tetragonal RuAgCu2 [I-4m2, No. 119] | MACE-MPA-0 (machine-learned potential) | formation energy from the elements 0.43 eV/atom
Ti2AlN MAX phase, +0.5% (0001) biaxial strain | PBEsol | intrinsic resistivity at 300 K 18.2 μΩ cm; vs expt.: unstrained Ti2AlN (MAX phase, P63/mmc): resistivity = 35.002 μΩ cm (polycrystal, conductivity of a pellet)
B1 sodium bromide, -1% (110) biaxial strain | PBEsol | effective mass of electrons 0.31 m0
zinc-blende ZnO, uniaxial [110] strain of +2.4%, laterally clamped | r2SCAN | calculated minimum direct band gap 1.061 eV; vs expt.: unstrained ZnO (zinc blende, F-43m): band gap = 3.27 eV
θ-Al2Cu [I4/mcm, No. 140], at 1.5 gigapascals | LDA | volume per atom 13.8 Å3/atom; vs expt.: Al2Cu (I4/mcm) at ambient pressure: volume = 14.96 Å³/atom (diffraction)
3C-silicon carbide [F-43m, No. 216], uniaxial [001] strain of -3% | PBEsol (remark: without LO-TO splitting) | maximum zone-center phonon frequency (no LO-TO splitting) 802 cm⁻¹; vs expt.: unstrained SiC (3C (zinc blende), F-43m): highest zone-centre phonon = 797.5 cm⁻¹ (292 K, FTIR reflectance)
cooperite (platinum(II) sulfide), at 2.5 gigapascals | PET-OMAD-S (machine-learned potential) | volume per atom 17.9 Å3/atom; vs expt.: PtS (P42/mmc) at ambient pressure: volume = 18.36 Å³/atom (diffraction)
NbIr [P4/mmm] | optB88-vdW | bulk resistivity × MFP, basal plane 5.673 10⁻¹⁶ Ω m² | ρλ product along [001] 6.171 10⁻¹⁶ Ω m²
trigonal HfNbCN [P3m1, No. 156] | PBEsol | volume per atom 11.2 Å3/atom
trigonal ordered Mg0.5Zn0.5O [P3m1, No. 156], uniaxial [0001] strain of +3% | PBEsol+D3 | calculated minimum direct band gap 1.801 eV; vs expt.: Mg0.5Zn0.5O (alloy, P63mc): band gap = 4.5 eV (film)
zinc-blende beryllium sulfide [F-43m, No. 216], uniaxial [110] strain of -0.5% | GW (G0W0@LDA) | calculated minimum direct band gap 7.309 eV
zinc-blende InP [F-43m] | GLLB-SC | direction-averaged hole mass mh (harmonic mean) 0.180 m0; vs expt.: hole mass = 0.64 m_e